Q: What does rVV10 give for C$_{40}$H$_{42}$ (space group P$\bar{1}$) (at 1 GPa) (remark: doubtful)?
A: The hole eff. mass (directional harmonic avg.) is 2.851 m_0.

Q: What does MACE-MPA-0 (machine-learned potential) give for Zn3AsCl2Br (space group Pm)?
A: The atomic volume is 28.2 A^3/atom.

Task: estimate the r2SCAN meta-GGA result for Al$_2$Cu$_2$Pd$_2$TiZr (space group P$\bar{4}$m2) (+0.75% [001] uniaxial strain).
Answer: atomic volume 15.1 A^3/atom

Task: estimate the PET-OMat-S+D3(BJ) (machine-learned potential) result for C$_{56}$H$_{62}$Sn$_2$ (space group P$\bar{1}$) (remark: without LO-TO splitting).
Answer: highest phonon wavenumber at q = 0 (without LO–TO splitting) 3158 cm-1

Task: estimate the HSE06 hybrid DFT result for Lu2O2Se (space group P-3m1).
Answer: calculated VBM–CBM gap 3.00 eV

Task: estimate the vdW-DF3-opt2 result for ReWZr$_2$S$_8$ (space group Pmm2) (sheared by +4.5% between the [100] and [001] axes).
Answer: electronic density of states near the Fermi level (within about 0.4 eV) 0.428 states/eV per atom, energy difference ΔE with respect to the unstrained lattice 5.170 meV per atom and shear stress σ$_s$ 1.911 GPa

Task: estimate the r2SCAN+D3(BJ) result for Hg$_3$GeO$_4$ (space group P1) (under biaxial strain of +0.75% in the (100) plane).
Answer: lattice parameter a 5.136 Å, unit cell dimension b 5.563 Å, c lattice constant 5.760 Å, theoretical density 8.780 g/cc, average distance from each atom to its closest neighbor 1.895 Å and min. Ge–1NN distance 1.739 Å

Task: estimate the MACE-MPA-0 (machine-learned potential) result for Na2NiCl5 (space group I4mm) (remark: doubtful: it relaxed to a cell whose proportions differ from the given one's by over 8%; without LO-TO splitting).
Answer: highest phonon wavenumber at q = 0 (without LO–TO splitting) 325 cm-1

Task: estimate the GGA-PBEsol result for TiNi (space group P31m) (+2% [0001] uniaxial strain).
Answer: strain averaged over the two transverse directions -0.752 %

Q: What does vdW-DF2 give for Sn$_4$Cu$_3$SrO$_{12}$ (space group Im$\bar{3}$)?
A: The atomic volume is 12.5 A^3/atom.

Q: What does HSE06 hybrid DFT give for AlNiLa$_2$O$_6$ (space group R$\bar{3}$) (AFM, alternating (0001) planes)?
A: The electronic density of states near the Fermi level (within about 0.4 eV) is 0.189 states/eV per atom and the largest single-site spin moment (m$_{max}$) is 1.183 μB.

Experiment gives unstrained Ni3In2Se2 (R-3m) a = 5.416, c = 14.202 Å (powder X-ray diffraction).
Task: estimate the GGA-PBEsol result for Ni3In2Se2 (space group R-3m) (-1% uniaxial strain along [1-100]).
Answer: lattice parameter a 5.315 Å, c lattice constant 14.11 Å, theoretical density 8.073 g/cc, average distance from each atom to its closest neighbor 2.402 Å, min. Ni–1NN distance 2.271 Å and largest Ni–ligand distance in the first coordination shell 2.271 Å

Task: estimate the RS-DDH result for K$_2$CaSe$_2$ (space group P$\bar{3}$m1) (under biaxial strain of -0.8% in the (10$\bar{1}$0) plane).
Answer: calculated smallest direct gap 3.586 eV

Task: estimate the DSH result for CdYAsO (space group P4/nmm).
Answer: calculated smallest direct gap 1.683 eV

Task: estimate the rVV10 result for C22H12N2O2S (space group P-1) (at 4 GPa).
Answer: largest O–ligand distance in the first coordination shell 1.457 Å and relative change in volume ΔV/V$_0$ -14.55 %

Q: What does PET-MAD-S 1.6 (machine-learned potential) give for ZrAu$_2$K$_2$Te$_4$ (space group C2)?
A: The E$_f$ is -0.79 eV atom⁻¹.